compound & symmetry & system & functional & atomic volume [Å^3/atom] & measured \\
\hline
CoPtPd2Si4 & Pm & - & GGA-PBEsol & 13.8 & - \\
Al$_{3}$Ni$_{2}$PtCo$_{2}$ & No. 25 & - & GGA-PBEsol & 11.8 & - \\
Cd3STe2 & Imm2 & -1% biaxial strain in the (001) plane & r2SCAN+rVV10 & 31.0 & - \\
HfTiIr4Zn2 & I-4m2 & - & r²SCAN & 14.8 & - \\
La3In4Ge2 & C2/m & -1.5% biaxial strain in the (001) plane & PET-OMAD-S (machine-learned potential) & 26.4 & - \\
C$_{10}$H$_{5}$Cl$_{2}$NO$_{2}$ & No. 2 & pressurized to 2 GPa & HSE06+D3 & 10.4 & C10H5Cl2NO2 (P-1) at ambient pressure: volume = 11.82 Å³/atom (173 K, diffraction) \\
MgZn7S7Se & P3m1 & - & r²SCAN & 20.3 & - \\
SnCd$_{2}$S$_{3}$ & No. 71 & - & PET-OMAD-S (machine-learned potential) & 20.9 & - \\